{"formula": "NaTl3(SeO4)2", "sg": "P-3m1", "xc": "r²SCAN", "volume [Å³/atom]": 17.0}
{"formula": "LiY4Se5", "sg": "I4/m", "xc": "r²SCAN", "volume [Å³/atom]": 23.4}
{"formula": "Sr2GaSnS5", "sg": "Cmc2_1", "xc": "r²SCAN", "volume [Å³/atom]": 23.8}
{"formula": "NaGeAsO5", "sg": "C2/c", "xc": "r²SCAN", "volume [Å³/atom]": 10.8}
{"formula": "Ac2B4O9", "sg": "P-1", "xc": "r²SCAN", "volume [Å³/atom]": 11.0}
{"formula": "HfMnNiAl5", "sg": "I4mm", "xc": "r²SCAN", "volume [Å³/atom]": 14.8}
{"formula": "Mg2Pd5Pt5", "sg": "C2/m", "xc": "r²SCAN", "volume [Å³/atom]": 15.1}
{"formula": "LaEuTe4", "sg": "P4mm", "xc": "r²SCAN+rVV10", "volume [Å³/atom]": 31.4}
{"formula": "Y2ScZnC", "sg": "P4/mmm", "xc": "r²SCAN", "volume [Å³/atom]": 21.5}
{"formula": "Sr2CuAu2", "sg": "Immm", "xc": "r²SCAN", "volume [Å³/atom]": 25.4}
{"formula": "Rb3BiO3", "sg": "P213", "xc": "r²SCAN", "volume [Å³/atom]": 24.2}
{"formula": "CaSc5Ga6", "sg": "C2/m", "xc": "r²SCAN", "volume [Å³/atom]": 19.4}
{"formula": "Na5CeO5", "sg": "C2/m", "xc": "r²SCAN", "volume [Å³/atom]": 14.5}
{"formula": "Eu3Sb5O12", "sg": "I-43m", "xc": "r²SCAN", "volume [Å³/atom]": 16.2, "experimental value": "volume 16.80 Å³/atom (diffraction)"}
{"formula": "Tl5YF8", "sg": "I-4", "xc": "r²SCAN", "volume [Å³/atom]": 18.4}
{"formula": "Ba3Pd4Sb4", "sg": "C2/m", "xc": "r²SCAN+rVV10", "volume [Å³/atom]": 27.1}
{"formula": "Cs2TlTiOF5", "sg": "I4mm", "xc": "r²SCAN", "volume [Å³/atom]": 19.6}
{"formula": "Pr4CuBr5", "sg": "C2/m", "xc": "r²SCAN+rVV10", "volume [Å³/atom]": 31.4}
{"formula": "La4CAs", "sg": "C2/c", "xc": "r²SCAN", "volume [Å³/atom]": 29.3}
{"formula": "Hf2PdAl3", "sg": "P6_3/mmc", "xc": "r²SCAN", "volume [Å³/atom]": 16.9}
{"formula": "KSrPuBr6", "sg": "P-31c", "xc": "r²SCAN+U", "volume [Å³/atom]": 39.6}
{"formula": "CsSnBO3", "sg": "P2_13", "xc": "r²SCAN", "volume [Å³/atom]": 21.2}
{"formula": "Tl4OBrF", "sg": "P21/m", "xc": "r²SCAN+rVV10", "volume [Å³/atom]": 26.9}
{"formula": "CdPu4O12", "sg": "C2/m", "xc": "r²SCAN+U", "volume [Å³/atom]": 16.3}
{"formula": "NiRhGe2", "sg": "Pmc2_1", "xc": "r²SCAN", "volume [Å³/atom]": 14.2}
{"formula": "YTiSi2O7", "sg": "C2", "xc": "r²SCAN+U", "volume [Å³/atom]": 11.9}
{"formula": "Zr20Sn13", "sg": "P2/m", "xc": "r²SCAN", "volume [Å³/atom]": 22.8}
{"formula": "ScRhIn2", "sg": "I4/mmm", "xc": "r²SCAN", "volume [Å³/atom]": 19.7}
{"formula": "Nb2Pd3Se8", "sg": "Pbam", "xc": "r²SCAN", "volume [Å³/atom]": 23.4}
{"formula": "La2AsS", "sg": "P4/mmm", "xc": "r²SCAN+rVV10", "volume [Å³/atom]": 27.4}
{"formula": "V12MnSn3", "sg": "Pmmm", "xc": "r²SCAN", "volume [Å³/atom]": 14.6}
{"formula": "Na2TeCl5", "sg": "Cmcm", "xc": "r²SCAN+rVV10", "volume [Å³/atom]": 28.8}